Simulation summary

* Mg2MnNbO6 (#1): r2SCAN+U shifted to the HSE06 gap real part of the refractive index at 589 nm with the electric field 52° off the a axis 2.09, n (λ = 589 nm, E at 8° to c) 2.19, real part of the refractive index at 589 nm with the electric field 38° off the a axis 2.26
* CaC2 (#139): r2SCAN atomic volume 16 Å³/atom; vs observed: CaC2 (P-1): volume = 16.32 Å³/atom (diffraction)